crystal	symmetry	theory	volume [Å³ per atom]	expt.
α-AgGaO2	R-3m	DFT-PBE	12	AgGaO2 (Pna21): volume = 13.59 Å³/atom (293 K, diffraction)
lillianite Pb3Bi2S6	-	PBE+D3	26	volume = 25.89 Å³/atom (diffraction)